Simulation summary

Calculations on Ta2WCo9 [#160] ([0001] axis strained uniaxially by +0.75%) with vdW-DF-cx yield a V/N of 11.6 Å^3/atom.

With DFT-PBE, we obtain for corundum-type vanadium sesquioxide ([0001] axis strained uniaxially by +3%) a unit-cell edge length a of 4.911 Å, a unit cell dimension c of 14.76 Å, a density ρ of 4.844 g/cm3, an average distance from each atom to its closest neighbor of 1.981 Å, a minimum first-shell distance around O of 1.981 Å and a longest O bond length in the first coordination shell of 2.098 Å. In the lab, unstrained V2O3 (karelianite, R-3c) shows a = 4.99, c = 13.98 Å and a density of 5.0216 g/cm³ (X-ray density).

Calculations on ordered Sn0.8125Si0.1875 [#156] with MACE-MPA-0 (machine-learned potential) yield a modulus of rigidity (Hill average) of 13.51 GPa, an isotropic Young's modulus in the Voigt–Reuss–Hill (VRH) scheme of 36.80 GPa, an elastic constant C11 of 65.56 GPa, an elastic constant C12 of 37.36 GPa, an elastic constant C13 of 30.96 GPa and an elastic constant C33 of 71.00 GPa.

Calculations on ordered BaAl0.25Ga0.75SiH [#156] (using the Sr4AlGa3Si4H4 cell parameters) with MACE-MPA-0 (machine-learned potential) yield a lowest optical phonon frequency at Γ (imaginary shown as negative) of 87.31 cm^-1.

With DFT-PBEsol, we obtain for ordered Rb0.5Na0.5Au3S2 [#8] a theoretical smallest direct gap of 1.115 eV.

Calculations on Ca2STe [P-6m2] with DFT (LDA) (remark: without LO-TO splitting) yield a maximum zone-center phonon frequency (no LO-TO splitting) of 261 cm^-1.

Calculations on Ni6As2P [#174] (biaxially strained by +2.25% in the (0001) plane) with DFT-PBEsol yield an ε⊥ (normal to the (0001) plane) of -3.211 %.

Calculations on tin diselenide [#194] with r²SCAN+rVV10 yield a density of states within about 0.2 eV of the Fermi energy of 0.372 states/eV per atom.

Calculations on Ti3O [#149] with DFT-PBEsol yield a unit-cell edge length a of 5.096 Å, a unit cell dimension c of 14.10 Å, a density ρ of 5.015 g/cm3 and an average distance from each atom to its closest neighbor of 2.090 Å. In experiments on Ti3O (P312), a = 5.142, c = 14.308 Å (cell quoted from ICSD entry 36055).

With HSE06@PBE, we obtain for Na2NbNO6 [#155] (at 5 gigapascals) a theoretical smallest direct gap of 3.748 eV.

Calculations on ordered Hf0.75Zr0.25O2 [#38] with PBE0@PBE yield a theoretical smallest direct gap of 7.229 eV.

Calculations on Ta2TiVO8 [#44] with DFT-PBE yield a ΔHf of -2.76 eV atom⁻¹.

Calculations on CsP4F13 [#82] ([001] axis strained uniaxially by -0.75%) with DFT-PBE yield a strain energy of 0.109 meV atom⁻¹ and an axial stress under uniaxial loading (tensile positive) of -0.053 GPa.

With PBE+D4, we obtain for hexagonal rubidium arsenide (biaxially strained by +2% in the (0001) plane) a strain energy of 3.034 meV atom⁻¹ and a mean in-plane normal stress in the tension-positive convention of 0.487 GPa.

Calculations on ScGe2SbTe5 [#156] with GW (G₀W₀@PBE) yield a theoretical smallest direct gap of 0.580 eV.

Calculations on W3MoFe8 [P3m1] (+1% biaxial strain in the (10-10) plane) with EAM (force field) yield a V/N of 13.0 Å^3/atom.

Calculations on ordered Ga0.6Al0.4P0.4Sb0.6 [#44] with PBE+D3 yield a ΔHf of -0.27 eV atom⁻¹.

Calculations on beta-thorium disilicide with DFT (LDA) yield a density of states within about 0.2 eV of the Fermi energy of 0.519 states/eV per atom, a Fermi velocity averaged over the Fermi surface of 5.973 10⁵ m/s and an energy relative to the I41/amd phase of -8.14 meV atom⁻¹.

Calculations on HfMoCSi [R3m] with SevenNet-l3i5 (machine-learned potential) yield a V/N of 14.4 Å^3/atom.

Calculations on layered rocksalt sodium indate (using the CuInO2 cell parameters) with HSEsol yield a theoretical E_gap of 2.27 eV. In experiments on unstrained NaInO2 (R-3m), the band gap is 3.85 eV (powder, diffuse reflectance).

Calculations on Li6CS [#187] with DFT-r2SCAN yield a density of states within about 0.2 eV of the Fermi energy of 0.095 states/eV per atom.

With WC, we obtain for Li2VNbO6 [#148] (using the Li2TaNbO6 cell parameters) a theoretical E_gap of 1.12 eV.

Calculations on Al3SbAs2O12 [#5] (using the Al3As2PO12 cell parameters) with PBE0@PBE yield a theoretical smallest direct gap of 5.882 eV.

With PET-OMat-S (machine-learned potential), we obtain for Ge3Si [P3m1] (+1.5% biaxial strain in the (0001) plane) a lowest optical phonon frequency at Γ (imaginary shown as negative) of 52.96 cm^-1.